Simulation summary

Q: What does rVV10 give for orthorhombic Ti2Br5I (space group No. 38) (remark: without LO-TO splitting)?
A: The maximum zone-center phonon frequency (no LO-TO splitting) is 273 1/cm.

Task: estimate the MACE-MPA-0 (machine-learned potential) result for tetragonal FeRh2Al3 (space group No. 123) (remark: without LO-TO splitting).
Answer: maximum zone-center phonon frequency (no LO-TO splitting) 351 1/cm

Task: estimate the PET-OMAD-S+D3(BJ) (machine-learned potential) result for triclinic C13H16Ru (space group No. 2) (8 GPa) (remark: without LO-TO splitting).
Answer: maximum zone-center phonon frequency (no LO-TO splitting) 3198 1/cm

Task: estimate the DFT (PBEsol) result for rhombohedral CaInSbSe (space group No. 160) (remark: without LO-TO splitting).
Answer: maximum zone-center phonon frequency (no LO-TO splitting) 218 1/cm

Q: What does HSE06 hybrid DFT give for tetragonal CaCo2Ga2 (space group No. 139) (remark: without LO-TO splitting)?
A: The maximum zone-center phonon frequency (no LO-TO splitting) is 307 1/cm.

Task: estimate the MACE-MPA-0 (machine-learned potential) result for tetragonal YHf2Al4 (space group No. 139) (remark: without LO-TO splitting).
Answer: maximum zone-center phonon frequency (no LO-TO splitting) 320 1/cm

Q: What does optB88-vdW give for hcp Cd (1.5 GPa) (remark: without LO-TO splitting)?
A: The maximum zone-center phonon frequency (no LO-TO splitting) is 143 1/cm.

Task: estimate the SevenNet-l3i5+D3(BJ) (machine-learned potential) result for monoclinic C8H20AsLiO4 (space group No. 15) (remark: without LO-TO splitting).
Answer: maximum zone-center phonon frequency (no LO-TO splitting) 3098 1/cm

Task: estimate the PET-OMat-S (machine-learned potential) result for hexagonal Mo3GaC2 (space group No. 194) (remark: without LO-TO splitting).
Answer: maximum zone-center phonon frequency (no LO-TO splitting) 595 1/cm

Task: estimate the DFT (PBEsol) result for cubic Fe12NiPd3 (space group No. 221) (remark: without LO-TO splitting).
Answer: maximum zone-center phonon frequency (no LO-TO splitting) 291 1/cm

Q: What does DFT (PBEsol) give for hexagonal CdS (space group No. 186) (remark: without LO-TO splitting)?
A: The maximum zone-center phonon frequency (no LO-TO splitting) is 297 1/cm.
Experiment gives CdS (F-43m) a highest zone-centre phonon of 246 cm⁻¹ (film, 4.1 nm, 100 K, in situ resonant Raman).

Task: estimate the DFT (PBEsol) result for orthorhombic Zr3V3Ir2 (space group No. 25) (remark: without LO-TO splitting).
Answer: maximum zone-center phonon frequency (no LO-TO splitting) 302 1/cm

Task: estimate the PET-OMAD-S (machine-learned potential) result for hexagonal Mo2Al2C (space group No. 194) (remark: without LO-TO splitting).
Answer: maximum zone-center phonon frequency (no LO-TO splitting) 666 1/cm

Task: estimate the PET-OMat-S (machine-learned potential) result for tetragonal Zr2NbSb (space group No. 123) (remark: without LO-TO splitting).
Answer: maximum zone-center phonon frequency (no LO-TO splitting) 196 1/cm

Task: estimate the SevenNet-0 (machine-learned potential) result for hexagonal Ta4SnC2Se (space group No. 187) (remark: without LO-TO splitting).
Answer: maximum zone-center phonon frequency (no LO-TO splitting) 446 1/cm

Q: What does DFT (PBEsol) give for rhombohedral InF3 (space group No. 167) (remark: without LO-TO splitting)?
A: The maximum zone-center phonon frequency (no LO-TO splitting) is 582 1/cm.

Task: estimate the PET-MAD-S 1.6 (machine-learned potential) result for orthorhombic CsNa2Bi (space group No. 59) (remark: without LO-TO splitting).
Answer: maximum zone-center phonon frequency (no LO-TO splitting) 174 1/cm

Q: What does DFT (PBEsol) give for CoNi2Hg (space group P4/mmm) (remark: without LO-TO splitting)?
A: The maximum zone-center phonon frequency (no LO-TO splitting) is 261 1/cm.

Q: What does DFT (PBEsol) give for orthorhombic Pb3ZnSe2Te2 (space group No. 25) (remark: without LO-TO splitting)?
A: The maximum zone-center phonon frequency (no LO-TO splitting) is 186 1/cm.

Task: estimate the MACE-MPA-0 (machine-learned potential) result for tetragonal V3Fe4 (space group No. 139) (remark: without LO-TO splitting).
Answer: maximum zone-center phonon frequency (no LO-TO splitting) 262 1/cm

Q: What does MACE-MPA-0 (machine-learned potential) give for monoclinic ZrV3Co4Ge4 (space group No. 6) (remark: without LO-TO splitting)?
A: The maximum zone-center phonon frequency (no LO-TO splitting) is 292 1/cm.

Q: What does HSE06 hybrid DFT give for Mg4LaGe3 (space group P4/mmm) (remark: without LO-TO splitting)?
A: The maximum zone-center phonon frequency (no LO-TO splitting) is 302 1/cm.

Task: estimate the PET-OMat-S (machine-learned potential) result for monoclinic Y3ScGeBiSe2 (space group No. 6) (remark: without LO-TO splitting).
Answer: maximum zone-center phonon frequency (no LO-TO splitting) 216 1/cm

Task: estimate the PET-OMAD-S (machine-learned potential) result for ZrCuAl (space group P-62m) (remark: without LO-TO splitting).
Answer: maximum zone-center phonon frequency (no LO-TO splitting) 326 1/cm